First-principles data

Formula & Space group & System & Method & Remark & Result & experimental value \\
\hline
monoclinic PbSn$_3$Pd$_8$Y$_2$Mg$_2$ & Cm & - & DFT-r2SCAN & - & crystal density 9.270 g/cm^3; average nearest-neighbor distance ⟨d$_{NN}$⟩ 2.759 Å; lattice parameter a 15.78 Å; length of lattice vector b 4.670 Å; c lattice constant 8.098 Å; conventional unit cell angle β 99.85 deg & - \\
hexagonal Hf$_2$Ge & P$\bar{6}$2m & zirconium-for-hafnium substitution (11-fold site), 1 in every 18 substituted & vdW-DF-cx & - & density of electronic states g(E) within roughly 0.4 eV on either side of the Fermi level 0.549 states/eV per atom & - \\
rhombohedral Au$_3$Pt & R$\bar{3}$m & (11$\bar{2}$0) face, slab thickness = 7.1 Å & DFT (LDA) & doubtful: it includes the strain energy of another functional's geometry & surface energy 1.97 J/m^2 & - \\
Sn2Si6C5Ge3 & Pm & neutral Ge-on-Sn antisite (next to 2 C), 32-atom cell & DFT-r2SCAN & - & density of electronic states g(E) within roughly 0.4 eV on either side of the Fermi level 0.150 states/eV per atom & - \\
tetragonal SnCu$_2$LaSb & P4/nmm & (110) face, slab thickness = 8.8 Å & DFT-PBEsol & - & density of electronic states g(E) within roughly 0.2 eV on either side of the Fermi level 0.442 states/eV per atom & - \\
monoclinic Cu$_3$O$_2$F$_2$ & P2$_1$/c & - & PET-OMat-S (machine-learned potential) & - & atomic volume 11.8 A^3/atom & - \\
Cu8In & Immm & - & DFT-PBEsol & - & density of electronic states g(E) within roughly 0.4 eV on either side of the Fermi level 0.307 states/eV per atom & - \\
orthorhombic GaRhYCa & Amm2 & (010) face, slab thickness = 4.0 Å & DFT-r2SCAN & - & density of electronic states g(E) within roughly 0.2 eV on either side of the Fermi level 0.666 states/eV per atom & - \\
tetragonal Al$_4$Si & I4/m & (101) face, slab thickness = 13.5 Å & DFT-r2SCAN & - & average nearest-neighbor distance ⟨d$_{NN}$⟩ 2.711 Å; film thickness measured between the outermost atomic centers 12.37 Å; min. internuclear distance 2.675 Å & - \\
orthorhombic Ca$_3$SiO & Imma & carbon-for-oxygen substitution, 1 in every 6 substituted & revPBE0 & doubtful: the moment doesn't fit the electron count, so bands are partly filled on this k-mesh & theoretical highest occupied to lowest unoccupied eigenvalue gap 0.000 eV; M$_{tot}$ per cell 0.750 Bohr magnetons; largest on-site spin moment 0.323 Bohr magnetons & - \\
quadruple perovskite V$_4$Cu$_3$NaO$_{12}$ & - & nickel-for-copper substitution, 1 in every 6 substituted & DFT-r2SCAN & - & substitution energy -0.99 eV & - \\
Rb2CuAuCl6 & I4/mmm & (100) surface, 10.5 Å film & r2SCAN+D3(BJ) & - & CBM depth below vacuum 5.57 eV & - \\
monoclinic VSrP$_2$O$_8$ & C2/m & selenium-for-oxygen substitution (site 2 of 3), 1 in every 24 substituted & DFT-HSE06 & doubtful & theoretical largest spacing between adjacent energy levels near the Fermi level 1.747 eV & - \\
tetragonal ordered PbSe$_{0.8}$Te$_{0.2}$ & I4/mmm & (001) face, slab thickness = 15.4 Å & DFT-r2SCAN & - & theoretical band gap 0.66 eV & - \\
trigonal NiRh$_2$ & P$\bar{3}$m1 & (10$\bar{1}$0) face, slab thickness = 9.1 Å & MACE-MPA-0 (machine-learned potential) & - & surface energy 2.19 J/m^2 & - \\
HfO2 & - & (110) film, about 11 Å thick & DFT-HSE06 & - & CBM depth below vacuum 1.41 eV & - \\
orthorhombic RhTaSi & Pnma & - & r2SCAN+D3(BJ) & - & heat of formation -0.92 eV/atom & - \\
InGa5As6 & P-4m2 & neutral Ga vacancy (site 2 of 3), 24-atom cell & DFT-PBEsol & - & mean outward relaxation of the nearest neighbours around the defect -0.200 Å; largest displacement of a host atom 0.277 Å & - \\
hexagonal Mo$_2$NbTiN$_4$ & P$\bar{6}$m2 & (11$\bar{2}$0) face, slab thickness = 4.3 Å & HISS & - & density of electronic states g(E) within roughly 0.2 eV on either side of the Fermi level 0.448 states/eV per atom & - \\
trigonal CuHf$_6$As$_2$ & P31m & - & r2SCAN+rVV10 & - & density of electronic states g(E) within roughly 0.4 eV on either side of the Fermi level 0.613 states/eV per atom & - \\
Th3P4-type Th$_3$Sb$_4$ & - & neutral antimony vacancy, 28-atom supercell, Sb-rich conditions & PET-OMat-S (machine-learned potential) & - & defect formation energy 2.28 eV & - \\
hexagonal CuYP & P$\bar{6}$m2 & (11$\bar{2}$0) face, slab thickness = 11.7 Å & DFT-r2SCAN & - & work function 3.86 eV & - \\
DyCoGa5 & P4/mmm & - & DFT-PBEsol & - & density of electronic states g(E) within roughly 0.4 eV on either side of the Fermi level 0.890 states/eV per atom; spin polarisation near the Fermi level -64.90 %; largest on-site spin moment 4.719 Bohr magnetons & - \\
tetragonal PbClI & P4/nmm & (100) face, slab thickness = 11.8 Å & r2SCAN+rVV10 & - & CBM depth below vacuum 3.86 eV & - \\
monoclinic Ni$_7$Nb$_2$ & C2/m & (001) face, slab thickness = 17.6 Å & DFT-r2SCAN & - & work function 5.08 eV & - \\
hexagonal Ba$_3$As$_2$P & P$\bar{6}$2m & neutral phosphorus vacancy, periodic cell with 36 atoms & DFT-r2SCAN & - & theoretical largest spacing between adjacent energy levels near the Fermi level 0.677 eV; theoretical highest occupied to lowest unoccupied eigenvalue gap 0.000 eV & - \\
K2AuBi & Cmcm & Zn substituting for Au, 12.5% Zn & DFT-r2SCAN & - & theoretical largest spacing between adjacent energy levels near the Fermi level 0.830 eV; theoretical highest occupied to lowest unoccupied eigenvalue gap 0.000 eV & - \\
CaNb2O6 & P-31m & - & DFT-PBEsol & - & atomic volume 13.1 A^3/atom & CaNb2O6 (Pbcn): volume = 12.41 Å³/atom (diffraction) \\
orthorhombic ZrGe & Pnma & silicon-for-germanium substitution, 1 in every 16 substituted & r2SCAN+D3(BJ) & doubtful: it includes the strain energy of another functional's geometry & substitution energy -0.18 eV & - \\
RuWV$_4$ & - & (110)-oriented film, thickness ≈ 8 Å, Rh substituted for the outermost Ru & DFT (LDA) & doubtful & work function 4.54 eV & - \\
La8As5P & I-4 & - & MACE-MPA-0 (machine-learned potential) & - & c$_{44}$ 25.41 GPa; Hill-averaged Poisson ratio 0.249 & - \\
Pt$_3$TeS$_4$Se & - & neutral sulfur vacancy (site 2 of 2) in a sheet, periodic cell with 36 atoms & DFT-PBEsol & doubtful & ionisation energy 5.16 eV & - \\